Sr<sub>2</sub>ScNbO<sub>6</sub> (P4/mmm) by PW91 -> electron band mass 0.42 m_0
HgZnS2 (P63mc) by r2SCAN+D3(BJ) -> elastic constant C<sub>33</sub> 130.3 GPa, elastic constant C<sub>44</sub> 19.90 GPa, VRH Poisson's ratio 0.353, v<sub>L</sub> (polycrystal) 3.990 km s⁻¹, polycrystalline transverse sound velocity 1.902 km s⁻¹, elastic Debye temperature θ<sub>D</sub> 226.5 K
Pd<sub>4</sub>FePt<sub>3</sub> (I4/mmm) by PET-OMat-S (machine-learned potential) -> ΔH<sub>f</sub> -0.09 eV/atom
ferroelectric LiNbO3 (R3c), started as R3c by SevenNet-0 (machine-learned potential) -> volume per atom 11.1 Å³ per atom; vs measured: volume 10.63 Å³/atom (293 K, diffraction)
Fe<sub>2</sub>PtNi (R3m) by EAM (force field) -> volume per atom 12.1 Å³ per atom
GeSe, freestanding sheet by DFT-PBE (remark: doubtful) -> electron band mass 0.19 m_0
ordered InSe<sub>0.75</sub>S<sub>0.25</sub> (Pm-3m), +1.5% uniaxial deformation along [111] by DFT (r2SCAN) -> lowest ω<sub>opt</sub>(Γ) (< 0 if imaginary) 14.75 1/cm
hexagonal LaCl3 (P63/m) by DFT-PBEsol -> lowest ω<sub>opt</sub>(Γ) (< 0 if imaginary) 83.53 1/cm, orientationally averaged electronic relative permittivity ε<sub>r</sub>,∞ 3.921, long-wavelength index of refraction (isotropic average) 1.980, double refraction (n<sub>e</sub> − n<sub>o</sub>) 0.091; vs measured: electronic permittivity 3.71 (hexagonal, single crystal, along c, IR reststrahlen reflection fit), refractive index 1.9 (hexagonal)
HgZn2Sn3P6 (P-4m2), +2% biaxial strain in the (110) plane, other dimensions held by PET-MAD-S 1.6 (machine-learned potential) -> ΔE vs. the undeformed cell 8.129 meV atom⁻¹, average in-plane stress (tensile positive) 2.693 GPa
CaHfAg<sub>2</sub>Sn<sub>4</sub> (P4/mmm), -1% uniaxial deformation along [110] by DFT (r2SCAN) -> theoretical bandgap 0.00 eV
AsGa<sub>2</sub>Al<sub>5</sub>N<sub>8</sub> (P-42m) by PET-MAD-S 1.6 (machine-learned potential) (remark: without LO-TO splitting) -> ω<sub>max</sub>(Γ) 763 1/cm
MoMg (Pm-3m), on the lattice of TiMg by MACE-MPA-0 (machine-learned potential) (remark: without LO-TO splitting) -> ω<sub>max</sub>(Γ) 212 1/cm
Sb (P6<sub>3</sub>/mmc) by DFT (r2SCAN) -> volume per atom 27.1 Å³ per atom; vs measured: volume 25.11 Å³/atom (diffraction)
Fe<sub>2</sub>Pt<sub>3</sub>Ni<sub>3</sub> (Cmmm) by DFT-PBE -> density of states within about 0.2 eV of the Fermi energy 0.831 states/eV per atom, spin polarization near the Fermi level -55.83 %, largest single-site spin moment (m<sub>max</sub>) 3.110 Bohr magnetons
monoclinic CoGe (C2/m), (001)-plane biaxial strain: +3% by DFT-PBE -> volume per atom 14.0 Å³ per atom
WC-type NbN by DFT-PBEsol -> volume per atom 10.7 Å³ per atom; vs measured: volume 10.44 Å³/atom (diffraction)